Computed values

DFT-PBEsol gives Ga2AlP2As in P-3m1 an ab-plane ρ × λ of 10.79 10⁻¹⁶ Ω m², a ρλ along the c-axis of 10.44 10⁻¹⁶ Ω m², a Voigt-Reuss-Hill Poisson ratio ν_VRH of 0.324, an aggregate compressional wave velocity VP of 5.429 km/s, a polycrystalline transverse sound velocity of 2.770 km/s and a Debye temperature from elastic wave velocities of 359.0 K.

DFT-r2SCAN gives ordered Rb0.5K0.5Sr0.5Ca0.5Sb in Pmm2, no. 25 a direction-averaged optical dielectric constant of 5.435 and a direction-averaged n(0) of 2.331.

HISS gives LaCu2Ga3 in P6/mmm, no. 191 (under biaxial strain of +0.8% in the (10-10) plane) a calculated energy band gap of 0.00 eV.

DFT-PBEsol predicts that TaCu2Al in P4/mmm, no. 123 (at the lattice parameters of TaRh2Al) (remark: without LO-TO splitting) has a maximum zone-center phonon frequency (no LO-TO splitting) of 265 cm-1.

DFT-HSE06 predicts that Y3InN in Pm-3m, no. 221 (under biaxial strain of +1.5% in the (001) plane) has a lowest q = 0 optical phonon frequency ν_opt (minus sign if imaginary) of 108.4 cm-1.

MS-B86bl gives AgSc2In in Pmmm, no. 47 an E_f of -0.46 eV/atom.

DFT-HSE06 predicts that LaHf2Al4 in I4/mmm, no. 139 has a lowest q = 0 optical phonon frequency ν_opt (minus sign if imaginary) of 62.23 cm-1.

MS-B86bl predicts that YZr2N3 in I4/mmm, no. 139 (under biaxial strain of -0.5% in the (001) plane) has an atomic volume of 12.8 Å3/atom.

optB88-vdW gives TiWGe in I4mm, no. 107 a lowest q = 0 optical phonon frequency ν_opt (minus sign if imaginary) of 163.2 cm-1.

DFT-r2SCAN gives γ-tellurium(IV) oxide ([100] axis strained uniaxially by -2.4%) a cell length a of 4.327 Å, a lattice parameter b of 4.891 Å, a unit cell dimension c of 8.815 Å, a ρ of 5.683 g/cm³, an average distance from each atom to its closest neighbor of 1.876 Å and a shortest Te nearest-neighbour distance of 1.858 Å. In the lab, TeO2 (P212121) shows a = 4.351, b = 4.898, c = 8.576 Å (diffraction, on the paper's own axes). In the lab, unstrained TeO2 (α, P41212) shows a density of 6.02 g/cm³.

MACE-MPA-0 (machine-learned potential) gives Co2NiAl in P4/mmm a lowest q = 0 optical phonon frequency ν_opt (minus sign if imaginary) of 134.3 cm-1.

DFT-PBEsol predicts that Mg2InNbO6 in R3, no. 146 has an average electron effective mass of 1.12 m0.

DFT-PBEsol gives Ga2Se2Te in I41md, no. 109 (under biaxial strain of -1.5% in the (110) plane) (remark: without LO-TO splitting) a maximum zone-center phonon frequency (no LO-TO splitting) of 292 cm-1.

DFT-PBEsol gives ordered Sc0.25Ga0.25Al0.5N in P-42m, no. 111 a lowest q = 0 optical phonon frequency ν_opt (minus sign if imaginary) of 206.7 cm-1, a direction-averaged optical dielectric constant of 5.705, an orientation-averaged phonon thermal conductivity at 300 K of 63.40 W/m·K, a κL (⊥ c, 300 K) of 64.44 W/m·K, a κL along the c axis at 300 K of 61.32 W/m·K and an average κL at 300 K (isotopically pure) of 64.90 W/m·K.

DFT-PBEsol gives ordered Sc0.4In0.2Ga0.4N in C2/m, no. 12 a lowest q = 0 optical phonon frequency ν_opt (minus sign if imaginary) of 81.52 cm-1, a direction-averaged optical dielectric constant of 9.195 and a direction-averaged n(0) of 3.032.

DFT-PBEsol gives ordered Ga0.8Al0.2N in I-4, no. 82 an elastic stiffness constant C13 of 149.4 GPa, an elastic stiffness constant C33 of 273.9 GPa, an elastic stiffness constant C44 of 156.0 GPa, a Voigt-Reuss-Hill Poisson ratio ν_VRH of 0.262, a HV (empirical estimate) of 16.29 GPa and an aggregate compressional wave velocity VP of 7.747 km/s.

DFT-HSE06 gives Co4HfNbSi4 in Cmmm, no. 65 ([100] axis strained uniaxially by +2.4%) an atomic volume of 12.8 Å3/atom.

DFT-PBEsol predicts that RaInO6I in P312 has an elastic stiffness constant C33 of 94.24 GPa, an elastic stiffness constant C44 of 31.80 GPa, a Voigt-Reuss-Hill Poisson ratio ν_VRH of 0.323, an aggregate compressional wave velocity VP of 4.472 km/s, a polycrystalline transverse sound velocity of 2.285 km/s and a Debye temperature from elastic wave velocities of 298.4 K.

B3LYP gives ZnY2F8 in C2/m, no. 12 a lowest q = 0 optical phonon frequency ν_opt (minus sign if imaginary) of 97.97 cm-1.

DFT-HSE06 gives BePb3STe3 in R3m an E_f of -0.35 eV/atom.

rVV10 gives NbSn3S7Se in P3m1, no. 156 an E_f of -0.59 eV/atom.

DFT-PBEsol gives In2PAs in P-4m2 a K0 of 60 GPa.

r2SCAN+rVV10 predicts that AgTlTe in Pnma, no. 62 (under biaxial strain of +1.6% in the (001) plane) has an E_strained − E_unstrained of 1.229 meV per atom and an average in-plane normal stress (+ tensile, − compressive) of 0.439 GPa.

r2SCAN+D3(BJ) gives Na2AsPS4 in P1, no. 1 a lowest q = 0 optical phonon frequency ν_opt (minus sign if imaginary) of 64.32 cm-1, a direction-averaged optical dielectric constant of 5.151 and a direction-averaged n(0) of 2.269.

DFT-PBEsol gives LuCoPO in P4/nmm, no. 129 (under biaxial strain of +0.75% in the (001) plane) (remark: without LO-TO splitting) a maximum zone-center phonon frequency (no LO-TO splitting) of 557 cm-1.

r2SCAN+rVV10+SOC gives YCuGa5 in P4/mmm, no. 123 an atomic volume of 17.6 Å3/atom.

BEEF-vdW gives Zr2Si3C5 in I-4m2 an E_f of -0.10 eV/atom.

PET-OMAD-S (machine-learned potential) predicts that KIrS2 in P63/mmc, no. 194 has a K0 of 71 GPa.

MGGAC gives ordered Mg0.5Cd0.25Zn0.25Te in P-42m, no. 111 (remark: doubtful) an average electron effective mass of 0.22 m0.

DFT-HSE06 predicts that ordered Al0.75In0.25Te in Pm-3m, no. 221 has a calculated energy band gap of 0.00 eV.

DFT-HSE06 gives CaLiScIn in F-43m, no. 216 an atomic volume of 24.8 Å3/atom.

DFT-r2SCAN predicts that ScNb4Cu in P4/mmm, no. 123 has a ρλ along the c-axis of 21.40 10⁻¹⁶ Ω m².